Simulation summary

ordered Si0.5Ge0.5 (I-4m2)
functional: LDA
density of states within about 0.2 eV of the Fermi level: 0.358 states/eV per atom
mean Fermi velocity: 13.40 10⁵ m/s

Ru2Al2WTi (Imm2)
functional: PBE
volume: 14.9 Å³/atom

LuNbSe4 (P-6m2), +1% biaxial strain in the (0001) plane
functional: PBE+D3(BJ)
computed band gap: 0.00 eV

Ge2SbGaTe5 (P3m1), (0001) plane strained biaxially by +3%
functional: PBEsol
remark: doubtful
density of states within about 0.2 eV of the Fermi level: 0.207 states/eV per atom

RuHfSr2O6 (I4/m), strained +1.12% in shear between [110] and [001]
functional: PBE
remark: doubtful: the cells may differ in a second way, such as a distortion that only some of them made, so their differences needn't come from the stated change
mean distance to the nearest neighbour: 2.126 Å
shortest distance from O to its first shell of neighbours: 1.997 Å
longest distance from O to its first shell of neighbours: 2.070 Å

Mg3Zn4O7 (R3m), R3m order with 29% unlike pairs
functional: SevenNet-l3i5 (machine-learned potential)
energy of formation: -1.94 eV/atom

Zn6S2Se3Te (Cm)
functional: Stillinger-Weber (force field)
shear modulus (Hill average): 32.70 GPa
Young's modulus (Hill average): 86.46 GPa

chalcopyrite CGSe, (001) plane strained biaxially by -1.6%
functional: PET-OMAD-S (machine-learned potential)
remark: without LO-TO splitting
top optical phonon: 245 cm-1
observed: unstrained CuGaSe2 (chalcopyrite, I-42d): highest zone-centre phonon 273 cm⁻¹ (single crystal, E mode, Raman)

hexagonal dinickel silicide
functional: PET-OMat-S (machine-learned potential)
energy of formation: -0.50 eV/atom
observed: Ni2Si (Pnma): formation enthalpy -33.6 kcal/mol, or -0.486 eV/atom (298 K)

PtSnS4 (P-3m1)
functional: LDA
bulk modulus: 59 GPa

Cu2NiPt (Pmm2)
functional: r2SCAN
density of states within about 0.2 eV of the Fermi level: 0.750 states/eV per atom
mean Fermi velocity: 3.375 10⁵ m/s
largest spin moment on one atom: 0.664 μB

ordered Cd0.5Hg0.5S0.5Te0.5 (P3m1)
functional: PBE
volume: 31.3 Å³/atom

epsilon-iron monosilicide (P2_13), under an applied pressure of 16 GPa
functional: PBE
lattice constant a: 4.356 Å
density: 6.746 g/cm³
mean distance to the nearest neighbour: 2.241 Å
shortest distance from Fe to its first shell of neighbours: 2.241 Å
longest distance from Fe to its first shell of neighbours: 2.673 Å
change in volume: -6.083 %
observed: FeSi (P213) at ambient pressure: a = 4.483 Å, density 6.1 g/cm³

ordered Mg0.25Cd0.25Zn0.5O (Cm), +3% axial strain along [010] at fixed cross-section
functional: PET-OMat-S (machine-learned potential)
energy relative to the unstrained cell: 5.804 meV/atom
uniaxial stress, positive in tension: 4.521 GPa

ordered LiTa0.5Nb0.5O3 (R-3)
functional: HSE06
computed smallest direct gap: 4.218 eV

Cd4SiS6 (Cc)
functional: HSE06@PBE
computed band gap: 2.54 eV
observed: band gap 2.75 eV (monoclinic)

ordered Hf0.25Ti0.75O2 (Immm), +3.6% biaxial strain in (001), no Poisson relaxation
functional: r2SCAN
remark: doubtful
mean electron mass: 1.20 m_e

Mo2TiHfCN3 (P3m1), +3.6% [1-100] uniaxial strain
functional: PBE
mean transverse strain: -0.911 %

α-PbF2 (Pnma)
functional: PBEsol
lattice constant a: 6.392 Å
lattice constant b: 3.857 Å
lattice constant c: 7.644 Å
density: 8.640 g/cm³
mean distance to the nearest neighbour: 2.432 Å
shortest distance from F to its first shell of neighbours: 2.424 Å
observed: a = 6.447, b = 3.902, c = 7.651 Å (cotunnite (alpha), powder, 300 K, Pnma setting, x-ray diffraction, on the paper's own axes), density 8.24 g/cm³ (α, orthorhombic)

NbMoN2 (P63/mmc), -3% biaxial strain in the (0001) plane
functional: PBE
lattice constant a: 2.802 Å
lattice constant c: 11.74 Å
density: 9.024 g/cm³
mean distance to the nearest neighbour: 2.154 Å
shortest distance from N to its first shell of neighbours: 2.123 Å
longest distance from N to its first shell of neighbours: 2.248 Å

Re2YSiC (Cmcm), strained +2.4% in shear between [010] and [001]
functional: PET-OMat-S (machine-learned potential)
energy relative to the unstrained cell: 1.928 meV/atom
shear stress: 1.681 GPa

Mo4AlS8 (F-43m)
functional: PBE
net moment: 0.00 μB/atom

MgSr2BaGe2O8 (P-3m1), -4.5% biaxial strain in (0001), no Poisson relaxation
functional: PBE
remark: doubtful
hole mass (harmonic mean over directions): 1.446 m_e
energy relative to the unstrained cell: 42.13 meV/atom

4H-SiC (P63mc)
functional: r2SCAN
mean electron mass: 0.34 m_e
observed: electron mass 0.36 m_e (4H, conductivity)

HgNdMgNa (F-43m), +1% [001] uniaxial strain
functional: PBE
remark: not the ground state
net moment: 0.98 μB/atom

ordered In0.5Ga0.5S (R3m)
functional: PBE+D3
computed smallest direct gap: 0.937 eV

AlSc2N3 (Immm)
functional: LAK
hole mass (harmonic mean over directions): 0.429 m_e

In2PSb (P-4m2)
functional: HSE06
computed band gap: 0.54 eV

ordered Ge0.5Si0.5O2 (Pmn2_1), (001) plane strained biaxially by +2.4%
functional: PBE
hole mass (harmonic mean over directions): 1.479 m_e

hcp lanthanum metal (P6_3/mmc)
functional: r2SCAN+D3(BJ)
density of states within about 0.2 eV of the Fermi level: 1.810 states/eV per atom
mean Fermi velocity: 3.694 10⁵ m/s

AlGa5As6 (P31m)
functional: PET-OMat-S (machine-learned potential)
volume: 23.8 Å³/atom

NbTiO4 (R-3m)
functional: PBEsol
computed band gap: 0.00 eV